Computed values

crystal & symmetry & case & method & remark & theoretical band gap [eV] & measured \\
\hline
Li₂MgI₄ & No. 2 & - & HSE12 & - & 3.67 & - \\
PtI2Br & C2/c & +2% biaxial strain in the (001) plane & DFT (LDA) & doubtful: the gap is so narrow that the bands may be crossed or inverted & 0.04 & - \\
LiCa₅Hg₅Sn & No. 44 & - & DFT-r2SCAN & - & 0.00 & - \\
CaGa₄O₇ & No. 15 & uniaxially strained by +1.5% along [010] & GLLB-SC & - & 5.27 & - \\
Sc₂In₂AlN₅ & No. 160 & ordered R3m structure with 25% unlike-atom pairs & DFT-PBEsol & - & 1.71 & - \\
Ag2ZnSiSSe3 & Cm & -1.2% biaxial strain in the (001) plane & B3LYP & - & 2.32 & - \\
1T-NbS2 & P-3m1 & -1% uniaxial strain along [0001] & r2SCAN+rVV10 & - & 0.00 & unstrained NbS2 (2H, P63/mmc): band gap 0 eV (a metal, no gap) \\
H-type La2Si2O7 & P-1 & +0.8% uniaxial strain along [010] & DFT-HSE06 & - & 6.83 & - \\
beta-Li₃TaO₄ & No. 15 & uniaxially strained by +1% along [001] & DFT-HSE06 & - & 6.24 & unstrained Li3TaO4 (C2/c): smallest direct gap 4.85 eV (diffuse reflectance) \\
ordered Si₀.₂Ge₀.₈ & No. 166 & +1% (112̄0) biaxial strain & DFT-PBEsol & doubtful: the gap is so narrow that the bands may be crossed or inverted & 0.03 & unstrained Si0.2Ge0.8 (diamond, random alloy, Fd-3m): band gap 0.85 eV (300 K) \\
Te & No. 76 & - & QSGW & - & 0.56 & Te (helical chains): band gap 0.33 eV \\
BeZnSeTe & No. 25 & -2% (010) biaxial strain & DFT-HSE06 & - & 2.09 & - \\
CO2-III & Cmce & at 2 GPa & EV93 & - & 7.26 & - \\
InSbS₂ & No. 160 & +0.75% (0001) biaxial strain & DFT (LDA) & - & 0.59 & - \\
PbHfS₃ & No. 221 & - & WC & - & 0.58 & - \\
Ta₃Zr₂CN₄ & No. 156 & same cell size and shape as Ta₃Nb₂CN₄ & r2SCAN+SOC & - & 0.00 & - \\
ordered Hg₀.₆Zn₀.₄Se & No. 8 & uniaxially strained by +1% along [100] & DFT-PBEsol & - & 0.00 & - \\
ordered Ba₀.₅Sr₀.₅Cd & No. 160 & - & r2SCAN+SOC & - & 0.00 & - \\
Cs₂PdSe₂ & No. 71 & - & DFT-HSE06 & - & 1.89 & - \\
SnPbMg₂Se₂Te₂ & No. 156 & - & TASK & - & 1.96 & - \\
MgHg₂Zn₂Se₅ & No. 119 & - & DFT-HSE06 & - & 1.35 & - \\
NbVRu₃Si₂ & No. 160 & +2% (0001) biaxial strain & SCAN & doubtful: the gap is so narrow that the bands may be crossed or inverted & 0.14 & - \\
C₆Cl₄BrNO & No. 4 & - & DSH & - & 4.37 & - \\
AgCoS2 & P63/mmc & - & DFT-HSE06 & - & 1.25 & - \\
Cs₆OTe₂ & No. 164 & 0.5 GPa & DD-r2SCANH & - & 3.39 & - \\
TiNiSi-type TiPtGe & - & - & BLYP & - & 0.00 & - \\
PdN₂F₁₄ & No. 87 & (001)-plane biaxial strain: +4.5%, cell clamped out of plane & r2SCAN+D3(BJ) & - & 2.63 & - \\
Hf2ZrSnS8 & P1 & at 0.5 GPa & HSE06+D3(BJ) & - & 1.40 & - \\
Cu₂Ag₇ & No. 162 & 12 GPa & AM05 & - & 0.00 & - \\
Ir5Ni & Cmmm & on the lattice of Co5Ni & DFT-HSE06 & - & 0.00 & - \\
Cs2KSbF6 & Fm-3m & - & DFT (LDA) & - & 4.01 & - \\
Ga₅N₃PAs & No. 160 & - & rMS-RPBEl & - & 0.00 & - \\